Calculations on Zr4NiZn (space group I422) with DFT-r2SCAN yield a density of 7.08 g/cm³, an energy above competing phases of 41 meV/atom, a cohesive energy of 5.03 eV/atom and a states at Fermi level of 1.14 per eV per atom.
Calculations on Hg3BeTe4 (space group P-43m) with r²SCAN+rVV10 yield a formation energy of -0.21 eV/atom.
Calculations on Mn23Dy6 (space group Fm-3m) with DFT-r2SCAN yield a shear modulus of 60 GPa and a Young's modulus of 139 GPa.
With DFT-r2SCAN, we obtain for the (111) surface of ScMn2Pd9 (space group P4/mmm) a work function of 4.42 eV.
With Boltzmann equation in r²SCAN+rVV10, we obtain for Al2Ge2O7 (space group C2/c) a share of the lattice thermal conductivity that is tunnelling between modes at 300 K by the Boltzmann equation in r2SCAN of 4.86 %, a ratio of the best direction's lattice thermal conductivity to the worst's at 300 K by the Boltzmann equation in r2SCAN of 1.05, a lattice thermal conductivity in its worst direction at 300 K by the Boltzmann equation in r2SCAN of 11.47 W/(m K), a mean width of the phonons, as a share of their frequency, at 300 K by the Boltzmann equation in r2SCAN of 1.28 %, a mean lattice thermal conductivity at 300 K by the Boltzmann equation in r2SCAN of 11.75 W/(m K) and a mean lattice thermal conductivity in r2SCAN with dispersion forces at 300 K in grains of 20 nm of 3.896 W/(m K).
With Boltzmann equation in r²SCAN, we obtain for RuSi2 (space group Cmce) a share of the lattice thermal conductivity that is tunnelling between modes at 300 K by the Boltzmann equation in r2SCAN of 2.00 %, a ratio of the best direction's lattice thermal conductivity to the worst's at 300 K by the Boltzmann equation in r2SCAN of 1.14, a lattice thermal conductivity in its worst direction at 300 K by the Boltzmann equation in r2SCAN of 18.77 W/(m K), a mean width of the phonons, as a share of their frequency, at 300 K by the Boltzmann equation in r2SCAN of 0.40 % and a mean lattice thermal conductivity in r2SCAN at 300 K of 19.9 W/(m K).
With the bands' velocities (r²SCAN, with PBEsol's spin-orbit correction), we obtain for Tl2Ca2N (space group P-3m1) (spin-orbit: if heavy) a plasma energy in r2SCAN, with any correction for spin-orbit coupling of 2.34 eV.
Calculations on Os2Sr3O9 (space group R-3m) with DFT-r2SCAN yield a least plasma energy over polarisations of 0.41 eV, a ratio of the second-greatest to the greatest of the three principal plasma energies of 1, a share of sunlight that a flat surface absorbs of 70 %, a transmittance of daylight through a film 10 nm thick of 89 %, a plasmonic quality −ε1/ε2 at 633 nm of 0.00 and a reflectance at 633 nm of 4 %.
With DFT-HSE06, we obtain for 16H polytype of CdI2 (space group P63mc) a calculated least direct gap of 3.36 eV. Experimentally, CdI2 (4-layer polytype, P-3m1) has a smallest direct gap of 3.6 eV (film, 150 nm, 295 K, optical absorption).
Calculations on rhombohedral perovskite AlLaO3 with DFT-HSE06 yield a calculated least direct gap of 5.34 eV. Experimentally, it has a band gap of 5.6 eV (perovskite).
Calculations on In4La (space group Cmmm) with DFT-r2SCAN yield a density of 7.37 g/cm³, an energy above competing phases of 23 meV/atom, a cohesive energy of 3.17 eV/atom and a states at Fermi level of 0.41 per eV per atom.
Calculations on perovskite RhLaO3 with DFT-r2SCAN yield a lattice thermal conductivity in its best direction at 300 K by the Boltzmann equation in r2SCAN of 6.39 W/(m K).